{"formula": "tetragonal Ag1 Pt1", "sg": "P4/mmm, No. 123", "case": "1/1 superlattice", "xc": "DFT-r2SCAN", "remark": "doubtful", "DOS near EF (about ±0.4 eV) [states/eV per atom]": 0.631}
{"formula": "LiLaCdSbAs", "sg": "Pmmm", "case": "1 + 1 superlattice", "xc": "DFT-PBEsol", "DOS near EF (about ±0.4 eV) [states/eV per atom]": 0.370}
{"formula": "orthorhombic Co1 Ni1 Si2", "sg": "Pmm2, No. 25", "xc": "WC", "DOS near EF (about ±0.4 eV) [states/eV per atom]": 0.399, "spin polarisation of the electronic states near the Fermi level [%]": -15.17, "maximum local spin moment [μB]": 0.285}
{"formula": "hexagonal Mo1 N2 Si1", "sg": "P63/mmc, No. 194", "xc": "DFT-PBEsol", "DOS near EF (about ±0.4 eV) [states/eV per atom]": 0.288}
{"formula": "TiTaSi4", "sg": "F222", "xc": "revPBE", "DOS near EF (about ±0.4 eV) [states/eV per atom]": 0.286}
{"formula": "TiCo2Al", "sg": "P4/mmm", "xc": "revPBE", "DOS near EF (about ±0.4 eV) [states/eV per atom]": 0.496, "spin polarisation of the electronic states near the Fermi level [%]": 51.45, "maximum local spin moment [μB]": 0.707, "observed": "TiCo2Al (Fm-3m): ordered moment = 0.35 μB (for Co)"}
{"formula": "hexagonal C2 Hf1 Nb1", "sg": "P-6m2, No. 187", "xc": "DFT-PBE", "DOS near EF (about ±0.4 eV) [states/eV per atom]": 0.281}
{"formula": "Cu2InSb", "sg": "Pmn21", "xc": "DFT-PBE", "DOS near EF (about ±0.4 eV) [states/eV per atom]": 0.353}
{"formula": "rock-salt HfN", "sg": "Fm-3m", "xc": "revTPSS", "DOS near EF (about ±0.4 eV) [states/eV per atom]": 0.296}
{"formula": "monoclinic ordered Hf0.5Ti0.5W0.5Mo0.5Si2", "sg": "Pm, No. 6", "case": "2/2 superlattice", "xc": "DFT-PBEsol", "DOS near EF (about ±0.4 eV) [states/eV per atom]": 0.482}
{"formula": "orthorhombic Hf3 Ta3 Ti2", "sg": "Pmma, No. 51", "case": "2/2 superlattice", "xc": "DFT-PBE", "DOS near EF (about ±0.4 eV) [states/eV per atom]": 1.694}
{"formula": "hexagonal tungsten mononitride", "sg": "P63/mmc, No. 194", "xc": "r2SCAN+rVV10", "DOS near EF (about ±0.4 eV) [states/eV per atom]": 0.304}
{"formula": "orthorhombic Ba1 Li2 Si1", "sg": "Pmmn, No. 59", "xc": "DFT-r2SCAN", "DOS near EF (about ±0.4 eV) [states/eV per atom]": 0.125}
{"formula": "monoclinic Co1 Fe2 Ni2", "sg": "Cm, No. 8", "xc": "RPBE", "DOS near EF (about ±0.4 eV) [states/eV per atom]": 1.003, "spin polarisation of the electronic states near the Fermi level [%]": -59.00, "maximum local spin moment [μB]": 2.691}
{"formula": "trigonal As1 Ga1 In1 N1", "sg": "P3m1, No. 156", "xc": "DFT-PBE", "DOS near EF (about ±0.4 eV) [states/eV per atom]": 0.291}
{"formula": "tetragonal Hf1 Pd1 Ti1 Zn1", "sg": "P4mm, No. 99", "case": "1/1 superlattice", "xc": "DFT-PBE", "DOS near EF (about ±0.4 eV) [states/eV per atom]": 0.927}
{"formula": "Fe3Ni", "sg": "P4/mmm", "xc": "rSCAN", "DOS near EF (about ±0.4 eV) [states/eV per atom]": 0.727, "spin polarisation of the electronic states near the Fermi level [%]": -62.82, "maximum local spin moment [μB]": 2.901}
{"formula": "orthorhombic La1 Th1 Zn4", "sg": "Pmmm, No. 47", "case": "1/1 superlattice", "xc": "DFT (LDA)", "DOS near EF (about ±0.4 eV) [states/eV per atom]": 0.938}
{"formula": "hexagonal Mo1 S2 Se2 Ta1", "sg": "P-6m2, No. 187", "case": "2/2 superlattice", "xc": "r2SCAN+rVV10", "remark": "doubtful", "DOS near EF (about ±0.4 eV) [states/eV per atom]": 0.333}
{"formula": "monoclinic ordered Ta0.5Nb0.5As0.5P0.5", "sg": "Pm, No. 6", "case": "2/2 superlattice", "xc": "DFT-PBE", "DOS near EF (about ±0.4 eV) [states/eV per atom]": 0.243}
{"formula": "HfScN2", "sg": "P4/mmm", "case": "1 + 1 superlattice", "xc": "DFT-PBE", "DOS near EF (about ±0.4 eV) [states/eV per atom]": 0.202}
{"formula": "orthorhombic cobalt monoboride", "sg": "Cmcm, No. 63", "xc": "DFT-r2SCAN", "DOS near EF (about ±0.4 eV) [states/eV per atom]": 0.413}
{"formula": "tetragonal Al1 Cu1 Ni1 Ti1", "sg": "P4mm, No. 99", "xc": "WC", "DOS near EF (about ±0.4 eV) [states/eV per atom]": 0.809, "spin polarisation of the electronic states near the Fermi level [%]": 2.49, "maximum local spin moment [μB]": 0.107}
{"formula": "orthorhombic N4 Nb2 Ta1 V1", "sg": "Pmm2, No. 25", "case": "2/2 superlattice", "xc": "AM05", "DOS near EF (about ±0.4 eV) [states/eV per atom]": 0.144}